We ran DFT-PBE on TaPtGe (P4/nmm) (at 2 GPa) and found that its atomic volume is 17 A^3/atom.
We ran DFT-PBE on hexagonal titanium diboride (at 4 GPa) and found that its density of states within about 0.2 eV of the Fermi energy is 0.129 states/eV per atom.
When WMoMnB₂ (Cmmm) (-1.5% (001) biaxial strain) is calculated with DFT-PBEsol, the maximum first-shell bond length around molybdenum is 2.324 Å and the (001) out-of-plane strain is 1.330 %.
In the lab, YCrO3 (Pnma) shows a density of 5780 kg/m³. We ran DFT-PBE on orthorhombic yttrium orthochromite (antiferromagnetic order between adjacent (110) planes) and found that its density ρ is 5.651 g/cc and its mean nearest-neighbour (NN) spacing is 2.043 Å.
When Ti₂CoCu (P4/mmm) (+2% (100) biaxial strain) is calculated with EAM (force field), the atomic volume is 15 A^3/atom.
When LaYSc₂O₆ (P-3m1) is calculated with MACE-MPA-0 (machine-learned potential), the atomic volume is 15 A^3/atom.
Experimentally, CdGa2Se4 (I-4) has a volume of 25.28 Å³/atom (diffraction). We ran DFT (LDA) on cadmium selenogallate (Fd-3m) and found that its atomic volume is 23 A^3/atom.
We ran DFT (LDA) on RhIrO₄ (Cmmm) (remark: doubtful: it includes the strain energy of another functional's geometry) and found that its E_form is -1.2 eV per atom.
We ran vdW-DF-cx on Fe₃Ni₄Hg (Pmmm) (+0.8% (001) biaxial strain) and found that its density of states within about 0.2 eV of the Fermi energy is 0.808 states/eV per atom, its spin polarization around the Fermi energy is -55.43 % and its largest single-site spin moment (m_max) is 2.831 Bohr magnetons.
When TiHf₂SiO₈ (Pm) is calculated with rSCAN (remark: doubtful: it includes the strain energy of another functional's geometry), the E_form is -3.4 eV per atom.
Experimentally, MnO (manganosite, Fm-3m) has a density of 5.46 g/cm³. When MnO (C2/m) is calculated with DFT-PBE, the density ρ is 5.563 g/cc, the mean nearest-neighbour (NN) spacing is 1.987 Å, the a is 9.478 Å, the b is 3.979 Å, the c is 5.956 Å and the conventional unit-cell parameter β is 109.5 degrees.
When La₂ScAlO₆ (C2/m) (+3% (100) biaxial strain) is calculated with MACE-MPA-0 (machine-learned potential), the E(ε) − E(0) is 22.22 meV/atom and the mean in-plane stress σ_∥ (positive = tensile) is 9.325 GPa.
Experimentally, unstrained NiCl2 (R-3m) has an ordered moment of 2.11 μB (for Ni). When CdCl2-type nickelous chloride (R-3m) (-1% (0001) biaxial strain) is calculated with DFT (r2SCAN), the largest single-site spin moment (m_max) is 1.595 Bohr magnetons.
When Al2InGaO6 (P-6m2) is calculated with SevenNet-0 (machine-learned potential), the second-order elastic constant C11 is 234.2 GPa, the second-order elastic constant C12 is 251.6 GPa, the second-order elastic constant C13 is 91.76 GPa, the second-order elastic constant C33 is 259.7 GPa and the second-order elastic constant C44 is 67.53 GPa.
When unstrained CrTe (P63/mmc) is measured, the saturation moment per atom is 1.25 μB. We ran LDA (VWN) on NiAs-type chromium(II) telluride (+3.6% shear deformation between [1-100] and [0001]) and found that its net magnetic moment μ is 1.9 μ_B/atom.
When a sheet of Hf3TiS8 (+2% biaxial strain in its plane) is calculated with DFT-PBEsol, the ionization potential is 6.3 eV.